DFT results

Task: estimate the PBEsol+D3 result for Na2LiAg3C6 in R32, #155.
Answer: volume 18.7 Å³/atom

Task: estimate the BLYP result for Ti3TaNb2Mo3Al3 in Cmm2, #35.
Answer: volume 17.1 Å³/atom

Q: What does r2SCANh+SOC give for NbAs2 in C2/m, #12 (+0.5% biaxial strain parallel to (001))?
A: The volume is 18.2 Å³/atom.
Experimentally, unstrained NbAs2 (C2/m) has a volume of 18.01 Å³/atom (295 K, diffraction).

Q: What does r2SCAN+D4 give for InGa2AlAs4 in Amm2 (-3% uniaxial strain along [100])?
A: The volume is 23.5 Å³/atom.

Task: estimate the DFT (PBEsol) result for ScCo2Zr in Fm-3m.
Answer: volume 15.1 Å³/atom

Q: What does SevenNet-0 (machine-learned potential) give for LaScZn4 in P6/mmm, #191?
A: The volume is 20.2 Å³/atom.

Task: estimate the PBEsol+D3(BJ) result for LiAuO2 in Cmcm, #63.
Answer: volume 11.8 Å³/atom

Task: estimate the DFT (PBEsol) result for ZnTiO3 in Cmc2_1, #36.
Answer: volume 10.5 Å³/atom

Task: estimate the DFT (r2SCAN) result for FeTi in R-3m, #166.
Answer: volume 12.7 Å³/atom
Experiment gives FeTi (Pm-3m) a volume of 13.18 Å³/atom (diffraction).

Q: What does r2SCAN+rVV10 give for WMo3Te8 in Imm2, #44 (+1.5% biaxial strain parallel to (010))?
A: The volume is 26.3 Å³/atom.

Q: What does DFT (LDA) give for SnSi5C6 in P-4m2, #115?
A: The volume is 11.0 Å³/atom.

Q: What does optB88-vdW give for WMnFeAl in F-43m (+2% biaxial strain in the (001) plane)?
A: The volume is 12.9 Å³/atom.